1. Li2TiCl6 [P-31m]: evGW0 from PBE minimum direct band gap (evGW0) 5.26 eV
2. Cd1 Cl2 [R-3m, rhombohedral]: evGW0 from PBE minimum direct band gap (evGW0) 6.06 eV; vs experimental value: band gap 6.4 eV (single crystal, near-normal-incidence reflectance)
3. Rh2O3(II): evGW0 from r²SCAN minimum direct band gap (evGW0) 1.62 eV; vs experimental value: Rh2O3 (III, Pbca): band gap 1.2 eV
4. Ba1 Li2 O2 [Pnma, orthorhombic]: evGW0 from r²SCAN minimum direct band gap (evGW0) 5.85 eV